CsTl3Br4 (R-3m)
functional: r²SCAN+rVV10
atomic volume: 32.9 A^3/atom

Co2Cu (P-3m1), double counting: fixed, kelvin: 600
functional: PBEsol+DMFT at 600 K with a fixed double counting
smaller of the magnetic-ion shares of the valence and conduction band edge states in DMFT, taken as 0 when no gap exists or a wide band sets it: 0.0 %

yttrium(III) hydroxide (P21, #4)
functional: r²SCAN+rVV10
atomic volume: 8.5 A^3/atom
expt.: Y(OH)3 (P63/m): volume = 8.59 Å³/atom (diffraction)

Mg1 Na3 Ni4 O8 (C2/m, #12)
functional: DFT-r2SCAN
calculated density: 4.97 g/cm³
formation energy with respect to competing phases: 33 meV/atom
cohesive energy: 4.43 eV per atom

Br2 Cl2 W1 (Cmmm, #65)
functional: r²SCAN+U+rVV10
formation energy per atom: -0.75 eV per atom

Ni7 Te1 Zn2 (P4/nmm, #129)
functional: DFT-PBE
atomic volume: 13.8 A^3/atom

UOsB4 (Pbam)
functional: DFT-r2SCAN
calculated density: 12.70 g/cm³
formation energy with respect to competing phases: -28 meV/atom
cohesive energy: 6.92 eV per atom
N(EF): 0.48 per eV per atom

As1 Cl4 H2 P1 (P1, #1)
functional: r²SCAN+D4
net magnetization: 0.00 Bohr magnetons per atom

Al4 Ni3 Sc2 Si6 (I4/mmm, #139)
functional: DFT-r2SCAN
formation energy per atom: -0.51 eV per atom

Ce1 Cs1 O7 Ta2 (P4/mmm, #123)
functional: DFT-r2SCAN
atomic volume: 15.7 A^3/atom

CoAsS (Pmn21)
functional: DFT-HSE06
theoretical smallest valence-to-conduction band separation at the same k-point: 1.77 eV

boron oxyfluoride (Pbca, #61)
functional: r²SCAN+D4
formation energy per atom: -2.77 eV per atom
expt.: B3O3F3 (phase not stated): formation enthalpy = -2454 kJ/mol (298.15 K, solution calorimetry)

iodine trichloride (P-1, #2)
functional: r²SCAN+rVV10
calculated density: 3.28 g/cm³
formation energy with respect to competing phases: -80 meV/atom
cohesive energy: 1.70 eV per atom
expt.: density = 3.12 g/cm³ (298 K)

β-lead(IV) oxide
functional: r²SCAN+rVV10
calculated density: 9.49 g/cm³
formation energy with respect to competing phases: -53 meV/atom
cohesive energy: 3.96 eV per atom
N(EF): 0.04 per eV per atom
expt.: density = 9640 kg/m³, or 9.64 g/cm³ (298 K), cohesive energy = 3.35 eV per atom

Cs2 F6 Li1 Tl1 (Fm-3m, #225)
functional: DFT-r2SCAN
atomic volume: 16.8 A^3/atom

Be4 O5 Zn1 (I-4, #82)
functional: DFT-HSE06
theoretical band gap: 6.89 eV

sodium hydroxide (Amm2, #38)
functional: DFT-HSE06
theoretical band gap: 5.13 eV

In2 Sc1 (Cmmm, #65)
functional: DFT-r2SCAN
incompressibility: 68 GPa

Au2 Cd1 Sn7 (R3m, #160)
functional: DFT-PBEsol
formation energy per atom: -0.05 eV per atom

Gd1 Ge2 Pt2 (C2/m, #12)
functional: DFT-r2SCAN
maximum local magnetic moment: 7.09 μB
volume magnetization μ0M: 0.00 T
abs(P(EF)): 0.0 %
min(E_non-FM) − EFM: -7 meV per magnetic atom

Mo1 O5 Tl4 (R3, #146)
functional: DFT-r2SCAN
net magnetization: 0.00 Bohr magnetons per atom

F6 Re1 V1 (P4/m, #83)
functional: r²SCAN+U
maximum local magnetic moment: 2.07 μB
volume magnetization μ0M: 0.00 T
min(E_non-FM) − EFM: -131.4 meV per magnetic atom

B1 Mn1 Nb1 (Cmcm, #63)
functional: DFT-r2SCAN
atomic volume: 12.4 A^3/atom

Fe1 O4 Rb2 Ti1 (I-4, #82)
functional: r²SCAN+U
net magnetization: 0.00 Bohr magnetons per atom